vacancy-ordered double perovskite Cs2PtI6: theory against experiment

Lattice constant a
- calculated, DFT-PBEsol: 11.28 Å
- calculated, hybrid DFT (HSE06): 11.7 Å
- calculated, DFT-PBE: 11.78 Å
- calculated, DFT (r2SCAN): 11.57 Å
- lab: 11.158 Å (diffraction)
- lab: 11.37 Å (powder)

Highest zone-center phonon (calculated without LO-TO splitting)
- calculated, DFT-PBEsol: 181.1 cm⁻¹
- calculated, DFT (r2SCAN): 174 cm⁻¹
- calculated, r2SCAN+rVV10: 177 cm⁻¹
- lab: 180 cm⁻¹ (powder, far-infrared ATR-FTIR)

Volume
- calculated, BLYP: 45.92 Å³/atom
- calculated, DFT-PBEsol: 39.92 Å³/atom
- calculated, PET-MAD-S 1.6 (machine-learned potential): 42.39 Å³/atom
- calculated, hybrid DFT (HSE06): 44.47 Å³/atom
- calculated, DFT-PBE: 45.29 Å³/atom
- calculated, revTPSS: 43.08 Å³/atom
- calculated, DFT (r2SCAN): 43 Å³/atom
- calculated, SevenNet-0 (machine-learned potential): 44.77 Å³/atom
- calculated, DFT (LDA): 36.85 Å³/atom
- calculated, r2SCAN+rVV10: 40.4 Å³/atom
- calculated, MACE-MPA-0+D3(BJ) (machine-learned potential): 41.67 Å³/atom
- calculated, CHGNet 0.3.0 (machine-learned potential): 44.87 Å³/atom
- calculated, PET-MAD-S 1.6+D3(BJ) (machine-learned potential): 40.26 Å³/atom
- calculated, PET-OMAD-S (machine-learned potential): 39.97 Å³/atom
- lab: 38.59 Å³/atom (diffraction)
- lab: 40.73 Å³/atom (diffraction)

Band gap
- calculated, TASK: 0.89 eV
- calculated, DFT-PBE: 0.62 eV
- calculated, DFT-PBEsol: 0.36 eV
- calculated, HISS: 1.46 eV
- calculated, RPBE: 0.57 eV
- calculated, LDA (VWN): 0.60 eV
- calculated, DFT (r2SCAN): 0.74 eV
- calculated, WC: 0.50 eV
- calculated, hybrid DFT (HSE06): 1.15 eV
- calculated, PBE0: 1.90 eV
- calculated, GLLB-SC: 1.14 eV
- calculated, mBJ: 1.10 eV
- calculated, revTPSS: 0.75 eV
- calculated, DFT (LDA): 0.44 eV
- lab: 1.3 eV (optical gap, powder, UV-vis-NIR with integrating sphere)